First-principles data

revPBE run on intermetallic CdPt2 [Fd-3m] (remark: doubtful) finished: N(E) within ~0.2 eV of EF = 0.758 states/eV per atom
DFT-PBE run on B3NPAs [P3m1] (remark: without LO-TO splitting) finished: ω_max(Γ) = 968 cm⁻¹
EAM (force field) run on intermetallic Fe5Co3 [Im-3m], +3% biaxial strain in the (111) plane finished: E_strain = 23.69 meV atom⁻¹, average in-plane stress (tensile positive) = 10.49 GPa
r2SCAN+D4 run on Sb2Se2Te, 2D sheet, +2.25% uniaxial strain in its plane, at right angles to a shortest lattice vector, other dimensions held finished: harmonic average of the effective mass of holes over crystal directions = 0.695 m_0
GW (G₀W₀@PBE) run on hafnium tin sulfide (HfSnS4) [P-3m1] finished: computed energy band gap = 1.8 eV
DFT-PBE run on hafnium zirconium niobium oxide (HfZr2NbO8) [Pmm2], -1.6% uniaxial strain along [001] finished: mean atomic volume = 11 Å³/atom
DFT-PBEsol run on lithium telluride (Li2Te) [Fm-3m], at 4 GPa finished: mean atomic volume = 20 Å³/atom; vs experiment: Li2Te (Fm-3m) at ambient pressure: volume = 22.93 Å³/atom (diffraction)
DFT-PBE run on ordered CoGe0.25Si0.75 [R3], -1.5% biaxial strain in the (0001) plane finished: lattice parameter a = 6.241 Å, lattice parameter c = 7.915 Å, density ρ = 7.327 g/cm³, average nearest-neighbor distance ⟨dNN⟩ = 2.322 Å, minimum first-shell distance around Si = 2.308 Å, first-shell Si bond distance (max.) = 2.831 Å
DFT-PBEsol run on Zr2GeSiO8 [Pm] finished: formation energy from the elements = -2.8 eV/atom
r2SCAN+rVV10 run on VWSe4, sheet finished: total magnetic moment per atom = 0.2 μB/atom
DFT-HSE06 run on WSSe, 2D sheet, +1.5% uniaxial strain along a shortest lattice vector, other dimensions held (remark: doubtful) finished: ionization potential = 5.5 eV
HSE03 run on PbTiO2S [Amm2], at 4 GPa finished: computed energy band gap = 1.6 eV
GLLB-SC run on ZnMgSeTe [P3m1] finished: harmonic average of the effective mass of holes over crystal directions = 0.451 m_0
PBE0@PBE run on ordered Si0.5Ge0.5 [P3m1] finished: computed Eg (direct) = 1.879 eV
DFT-r2SCAN run on hafnium palladium nickel silicide (HfPd2NiSi4) [Pm] finished: density ρ = 7.782 g/cm³, average nearest-neighbor distance ⟨dNN⟩ = 2.450 Å, lattice parameter a = 5.778 Å, b = 3.161 Å, lattice parameter c = 6.571 Å, ∠(a, c) of the conventional cell = 91.40 °
Vashishta (force field) run on SiO2 [P6422], +0.8% biaxial strain in the (0001) plane (remark: without LO-TO splitting) finished: ω_max(Γ) = 582 cm⁻¹; vs experiment: unstrained SiO2 (P42/mnm): highest zone-centre phonon = 966.2 cm⁻¹ (Raman)
PET-MAD-S 1.6 (machine-learned potential) run on ZrPN3 [Amm2] (remark: without LO-TO splitting) finished: ω_max(Γ) = 1090 cm⁻¹
MACE-MPA-0 (machine-learned potential) run on ordered Ge0.5Si2.5N4 [Pm], -2.25% biaxial strain in the (100) plane, other dimensions held finished: E_strain = 20.06 meV atom⁻¹, average in-plane stress (tensile positive) = -13.79 GPa
revPBE run on intermetallic NiAg2 [I4/mmm] finished: avg. Fermi velocity vF = 4.154 10⁵ m/s
DFT-PBE run on diamond-cubic Ge [Fd-3m] finished: Hill shear modulus = 43.67 GPa, polycrystalline Young's modulus (Hill) = 105.0 GPa, elastic constant C11 = 103.0 GPa, elastic constant C12 = 36.70 GPa, elastic constant C44 = 52.50 GPa, Poisson's ratio from the Hill-averaged bulk and shear moduli = 0.202; vs experiment: shear modulus = 56.46 GPa, Young's modulus = 130 GPa, C11 = 128.5 GPa, C12 = 48.23 GPa (single crystal, 298 K), C44 = 67.1 GPa (at room temperature, by ultrasonic waves, on a single crystal), Poisson's ratio = 0.278 (diamond cubic, 125 to 375 K)
PET-OMat-S (machine-learned potential) run on zirconium molybdenum nitride (ZrMoN2) [R-3m] (remark: without LO-TO splitting) finished: ω_max(Γ) = 551 cm⁻¹
DFT-r2SCAN run on rock-salt BaS [Fm-3m], at 1 GPa finished: mean atomic volume = 32 Å³/atom; vs experiment: BaS (Fm-3m) at ambient pressure: volume = 32.58 Å³/atom (diffraction)
revPBE+D3(BJ) run on Rb4ZnPAs [R3m] finished: formation energy from the elements = -0.3 eV/atom
rev-vdW-DF2 run on ordered PtS0.75Se1.25 [P3m1] finished: lattice parameter a = 3.708 Å, lattice parameter c = 19.80 Å, density ρ = 8.956 g/cm³, average nearest-neighbor distance ⟨dNN⟩ = 2.482 Å
DFT-PBEsol run on zirconium tantalum carbide (ZrTaC2) [R-3m], -1% uniaxial strain along [0001] finished: lattice parameter a = 3.216 Å, lattice parameter c = 15.64 Å, density ρ = 10.53 g/cm³, average nearest-neighbor distance ⟨dNN⟩ = 2.249 Å, minimum first-shell distance around Ta = 2.229 Å, first-shell Ta bond distance (max.) = 2.229 Å
DFT-PBEsol run on LaLuAl2O6 [P-3m1], at 6 GPa finished: mean atomic volume = 12 Å³/atom
MACE-MPA-0 (machine-learned potential) run on CsKNiF6 [F-43m] (remark: without LO-TO splitting) finished: ω_max(Γ) = 506 cm⁻¹
PET-OMat-S (machine-learned potential) run on intermetallic Zr6GaSn [P-6m2] finished: lowest zone-centre optic mode frequency (negative when imaginary) = 87.97 cm⁻¹
DFT-PBEsol run on matlockite-type BaFBr [P4/nmm] finished: direction-averaged optical dielectric constant = 3.263, orientationally averaged refractive index in the long-wavelength limit = 1.806, birefringence (ne − no) = -0.025; vs experiment: refractive index = 1.738 (powder, at 589 nm, in the basal plane, grain immersion in white light)
rev-vdW-DF2 run on Ge4SSeTe2 [Pm] finished: harmonic average of the effective mass of holes over crystal directions = 0.138 m_0
PBE+D3(BJ) run on AsSb3SeTe5 [Cm] finished: density ρ = 6.588 g/cm³, average nearest-neighbor distance ⟨dNN⟩ = 2.902 Å, lattice parameter a = 19.37 Å, b = 4.165 Å, lattice parameter c = 7.278 Å, ∠(a, c) of the conventional cell = 96.47 °
rSCAN run on mercury selenide (HgSe2) [Pa-3] (remark: doubtful: it includes the strain energy of another functional's geometry) finished: formation energy from the elements = -0.1 eV/atom